Computed values

r2SCAN gives L12 InPt3 (Pm-3m) (+1.2% uniaxial strain along [001]) a density of states within about 0.2 eV of the Fermi level of 0.735 states/eV per atom, a mean Fermi velocity of 4.100 10⁵ m/s, an energy relative to the unstrained cell of 1.177 meV/atom and a uniaxial stress, positive in tension of 1.895 GPa.
PET-OMat-S (machine-learned potential) predicts that hexagonal GaAlY (P-6m2) has a formation energy of -0.59 eV per atom.
optPBE-vdW gives tetragonal Au2VNb (P4/mmm) (-0.75% biaxial strain in the (110) plane) a volume of 16.7 Å³ per atom.
r2SCAN predicts that monoclinic Zn2BeHgS2Se2 (P2) (+1.5% shear strain between [001] and [010]) (remark: without LO-TO splitting) has a highest zone-center phonon of 461 cm⁻¹.
modified Tersoff (force field) predicts that hexagonal diamond Si (P63/mmc) has a volume of 20.1 Å³ per atom. In the lab, Si (Fd-3m) shows a volume of 20.02 Å³/atom (300 K, diffraction).
AM05 predicts that rhombohedral IrCsTe2 (R-3m) has a calculated band gap of 0.81 eV.
PET-MAD-S 1.6 (machine-learned potential) predicts that cubic AlPtNb6 (Pm-3) has a formation energy of -0.35 eV per atom.
r2SCAN gives tetragonal AlGa4N5 (I-4m2) (remark: without LO-TO splitting) a highest zone-center phonon of 783 cm⁻¹.
HSE06 gives AgNiP (F-43m) a calculated band gap of 0.00 eV.
r2SCAN+D3(BJ) predicts that ZrS2 (R-3m) (+3% biaxial strain in the (0001) plane) has a volume of 24.2 Å³ per atom.
r2SCAN predicts that monoclinic SnPb3Se2S2 (C2/m) has a density of 7.266 g/cm³, a mean distance to the nearest neighbour of 2.984 Å, a lattice constant a of 14.17 Å, a lattice constant b of 4.270 Å, a lattice constant c of 7.384 Å and a β of the conventional cell of 99.97 °.
r2SCAN-L gives orthorhombic cadmium zirconate (Pnma) (remark: doubtful) a hole mass (harmonic mean over directions) of 4.701 m_e.
LDA predicts that monoclinic InSnRbBr4Cl2 (C2) (-1.6% biaxial strain in the (001) plane) has an energy relative to the unstrained cell of 1.228 meV/atom and a mean in-plane stress, positive in tension of -0.338 GPa.
PET-OMAD-S (machine-learned potential) gives trigonal CuCd2Pt3 (P-3m1) a volume of 15.6 Å³ per atom.
PBEsol predicts that Tl2BaCd2O4 (C2/m) has a volume of 19.5 Å³ per atom.
BEEF-vdW gives Fe2IrZn (P4/mmm) a volume of 13.3 Å³ per atom.
TASK gives rhombohedral strontium hexafluorogermanate (R-3m) a hole mass (harmonic mean over directions) of 2.947 m_e.
PBEsol predicts that Ga3AlN4 (P-43m) has a volume of 11.2 Å³ per atom.
MS-B86bl gives tetragonal CuPtLa2N (P4/mmm) a density of states within about 0.2 eV of the Fermi level of 0.592 states/eV per atom.
r2SCAN predicts that rhombohedral Li2NaAsBr6 (R-3) has a volume of 27.0 Å³ per atom.
TPSS gives tetragonal YAgCa2 (P4mm) a formation energy of -0.09 eV per atom.
r2SCAN gives V4AlSnC2 (P-6m2) a volume of 12.6 Å³ per atom.
PBEsol predicts that tetragonal MgK2SiTe4 (I-4) has a volume of 35.7 Å³ per atom.
PBEsol gives tetragonal Ru3GeSi2 (P4/mmm) (remark: without LO-TO splitting) a highest zone-center phonon of 450 cm⁻¹.
SevenNet-0 (machine-learned potential) gives rhombohedral NiBaSi2 (R3m) a shear modulus (Hill average) of 10.84 GPa, a Young's modulus (Hill average) of 30.89 GPa, an elastic constant C11 of 97.37 GPa, an elastic constant C12 of 84.36 GPa, an elastic constant C13 of 46.82 GPa and an elastic constant C33 of 81.30 GPa.
r2SCAN gives tetragonal Bi2Ca3Sr2O2 (P-4m2) a volume of 26.2 Å³ per atom.
PBEsol gives rhombohedral GaBa (R-3m) (+3% uniaxial strain along [11-20]) a volume of 38.1 Å³ per atom.
PBEsol gives tetragonal La2SrO2F4 (I4/mmm) a lowest optical phonon at the zone centre (negative if imaginary) of -29.91 cm⁻¹, a mean electronic relative permittivity of 3.493, a long-wavelength refractive index (mean over directions) of 1.869 and a birefringence (extraordinary less ordinary index) of -0.049.
r2SCAN+SOC gives wolframite indium tantalate (P2/c) (+1% uniaxial strain along [010], other dimensions held) an energy relative to the unstrained cell of 0.987 meV/atom and a uniaxial stress, positive in tension of 2.597 GPa.
HSE06 gives monoclinic GeSi7 (Cm) (-0.8% biaxial strain in the (001) plane) a volume of 20.2 Å³ per atom.
PBEsol predicts that triclinic GaCu2BTeSe3 (P1) has a bulk modulus of 78 GPa.
r2SCAN gives AgBC4PN3 (R3m) a density of 1.954 g/cm³, a mean distance to the nearest neighbour of 1.380 Å, a lattice constant a of 8.038 Å, a lattice constant c of 10.92 Å, a mean distance from N to its nearest neighbour of 1.151 Å and a mean distance from P to its nearest neighbour of 1.539 Å.